ordered AuSn₀.₂₅Ge₀.₇₅As (P1) | r²SCAN+D3(BJ)-ATM | V/N: 22 Å³/atom
ordered Mg₀.₅Zn₀.₅Se₀.₂₅Te₀.₇₅ (Cm), fixed Mg₂Zn₂STe₃ cell | r2SCAN | calculated E_gap: 1.9 eV
elpasolite Cs₂KAlF₆ | r2SCAN | shear modulus (VRH average): 21.74 GPa | Hill-averaged Young's modulus: 55.86 GPa | elastic constant C11: 78.43 GPa | elastic constant C12: 25.73 GPa | elastic constant C44: 19.11 GPa
RbScSe₂ (rubidium scandium selenide) (P-3m1) | QSGW | calculated smallest direct gap: 3.476 eV
Ca₂MgN₂ (calcium magnesium nitride) (C2/m), (001) biaxial strain, ε∥ = +1%, ε⊥ = 0 | r²SCAN+D3(BJ)-ATM | strain energy: 1.950 meV/atom | ⟨σ∥⟩ (tension positive): 1.786 GPa
ordered Mg₀.₁₂₅Cd₀.₈₇₅S (P3m1) | HSE06 | electron effective mass m*: 0.19 m_0
rhombohedral LAO | PBEsol+D3 | calculated smallest direct gap: 3.827 eV [lab value: band gap 5.6 eV (perovskite)]
TeO3 (R-3c), -2% biaxial strain in the (0001) plane | WC | calculated E_gap: 1.6 eV [lab value: unstrained TeO3 (VF3-type rhombohedral (phase I, beta-TeO3), R-3c): band gap 3.25 eV (powder)]